Calculated properties

Lu2ScAlO6 (P4/mmm, tetragonal) by MACE-MPA-0 (machine-learned potential) → C44 85.73 GPa, Poisson's ratio (Hill) 0.257, polycrystalline P-wave velocity 6.492 km/s, polycrystalline shear wave velocity 3.714 km/s, θD^el 549.3 K
Ba2TiPbO6 (Amm2, orthorhombic) by MACE-MPA-0+D3(BJ) (machine-learned potential) (remark: without LO-TO splitting) → highest Γ-point phonon frequency 672 1/cm
LaTaN2O (Fmmm, orthorhombic), ε_[010] = -2%, uniaxial by DFT-PBE (remark: doubtful) → harmonic average of the effective mass of holes over crystal directions 0.326 m_e
ordered Hf0.5Zr0.5C (R-3m, rhombohedral), (11-20) plane strained biaxially by +2.4% by DFT (LDA) → computed VBM–CBM gap 0.00 eV
ZrW3TiC5 (R3m, rhombohedral) by SevenNet-l3i5 (machine-learned potential) → volume 11.0 A^3/atom
As2S3 (C2/m) by PBE+D3(BJ) → lowest ω_opt(Γ) (< 0 if imaginary) 61.94 1/cm
wurtzite Si0.5Ge0.5 (P63mc, hexagonal) by DFT-PBE → bulk modulus B 74 GPa
L11 CoPt, alternating spin-up and spin-down (10-11) planes by DFT-PBEsol → volume 13.0 A^3/atom [observed: CoPt (P4/mmm): volume = 13.34 Å³/atom (diffraction)]